Computed values

PBEsol predicts that Pt2Zn in P63/mmc has a density of states within about 0.2 eV of the Fermi level of 0.714 states/eV per atom.
LC-ωPBE predicts that KGdSSe in R3m has a calculated band gap of 7.40 eV.
HSE06 predicts that USb2 (uranium diantimonide) in P4/nmm (remark: not the ground state) has a net magnetic moment of 0.68 μB per atom.
r²SCAN gives ordered MgSe0.125Te0.875 in Fmm2 (-1.5% biaxial strain in the (100) plane) a mean electron effective mass of 0.25 electron masses.
r²SCAN gives Y2Ru3Cu in R-3m (+3.6% biaxial strain in the (0001) plane, other dimensions held) a calculated band gap of 0.00 eV.
HSE06 predicts that La2Rh4IrAs3 in P-4m2 has a density of states within about 0.2 eV of the Fermi level of 0.618 states/eV per atom.
r2SCAN-L gives B2 TiRu a formation energy of -0.78 eV per atom. As measured, it has a formation enthalpy of -154 kJ/mol, or -0.798 eV per atom (by calorimetry).
BLYP gives K2ScTlI6 in R3 a calculated band gap of 2.21 eV.
r2SCAN+D3(BJ) gives In3GaSe3S in Cm (-2% biaxial strain in the (100) plane) a volume of 26.8 Å³ per atom.
LDA gives M-yttrium niobate (+3.38% shear strain between [100] and [010]) a mean electron effective mass of 1.22 electron masses.
SOGGA gives Hg4ZnSeTe4 in I-4m2 (+2% biaxial strain in the (001) plane) a volume of 32.0 Å³ per atom.
N12 predicts that Ni4In3Sn3 in P2/c (remark: doubtful: it includes the strain energy of another functional's geometry) has a formation energy of -0.24 eV per atom.